formula, space group, system, expt., functional, remark, result
cubic ScPtAgIn, No. 216, -, -, BEEF-vdW, -, min. optical phonon freq. at Γ (imag. as negative) 75.05 1/cm
rhombohedral V₄Cr, No. 166, "[112̄0], [0001] shear strain component = +1.5%", -, r²SCAN, -, min. optical phonon freq. at Γ (imag. as negative) 214.8 1/cm
monoclinic SrTiO₃, No. 11, under uniaxial strain of +3% in the [001] direction, "unstrained SrTiO3 (cubic perovskite, Pm-3m): electronic permittivity = 5.1 (single crystal, ellipsometry), refractive index = 2.38 (at 633 nm, 298 K)", r²SCAN+D3(BJ)-ATM, -, one-third of the trace of the high-frequency dielectric tensor 3.327; orientationally averaged refractive index in the long-wavelength limit 1.824
Ni3Ga2Zn, P-3m1, -, -, r²SCAN, -, intrinsic resistivity at 300 K 9.7 μΩ·cm
orthorhombic AlSn₃Cu₂, No. 42, under uniaxial strain of -3.6% in the [010] direction, -, GGA-PBEsol, without LO-TO splitting, maximum zone-center phonon frequency (no LO-TO splitting) 208 1/cm
monoclinic ordered AlSb₀.₆As₀.₄, No. 8, "(001) biaxial strain, ε = +0.75%", -, r²SCAN, -, strain energy E_s 1.060 meV atom⁻¹; average in-plane stress (tensile positive) 0.842 GPa
Cs2K3NaH4Br2, Amm2, -, -, DFT-LDA, -, heat of formation -0.77 eV atom⁻¹
monoclinic Mg₆IrRh₂Cu₃, No. 12, 3 GPa, -, GGA-PBEsol, -, calculated E_g 0.00 eV
tetragonal Nb₇V, No. 139, -, -, DFT-LDA, -, DOS near E_F (about ±0.2 eV) 1.546 states/eV per atom
tetragonal ordered Ga₀.₂₅Al₀.₇₅As, No. 121, -, -, GGA-PBEsol, -, "density ρ 4.085 g/cc; average distance from each atom to its closest neighbor 2.458 Å; cell length a 5.678 Å; c-axis lattice parameter 11.36 Å; ⟨d_NN⟩ (As site, 4-fold coordination) 2.459 Å"
trigonal CsKLi₂Te₂, No. 164, -, -, TM, -, atomic volume 32.3 Å^3/atom
Pt3Cd, Pm-3m, -, -, GGA-PBEsol, without LO-TO splitting, maximum zone-center phonon frequency (no LO-TO splitting) 195 1/cm
hexagonal LuCuSn, No. 186, -, -, r²SCAN+SOC, -, atomic volume 20.4 Å^3/atom
rhombohedral RbCrS₂, No. 160, "under biaxial strain of +2% in the (101̄0) plane, other dimensions fixed", -, PBEsol0, -, highest spin magnetic moment among all atomic sites 3.042 μ_B; strain energy E_s 7.657 meV atom⁻¹; average in-plane stress (tensile positive) 2.809 GPa
3R-MoS₂, -, under uniaxial strain of +3% in the [0001] direction, "unstrained MoS2 (P63/mmc): thermal conductivity = 50 W/(m K) (multilayer, approximate), thermal conductivity = 52 W/(m K) (in the basal plane, 298 K, few-layer, laser-power-dependent Raman)", rev-vdW-DF2, -, min. optical phonon freq. at Γ (imag. as negative) 279.2 1/cm; directionally averaged lattice thermal conductivity κ_L at 300 K 62.41 W/m·K; lattice thermal conductivity perpendicular to the c axis at 300 K 92.84 W/m·K; average κ_L at 300 K (isotopically pure) 72.92 W/m·K
orthorhombic Li₂HgSiSe₂Te₂, No. 42, "[010], [100] shear strain component = +1.2%", -, GGA-PBEsol, -, strain energy E_s 0.097 meV atom⁻¹; shearing stress 0.098 GPa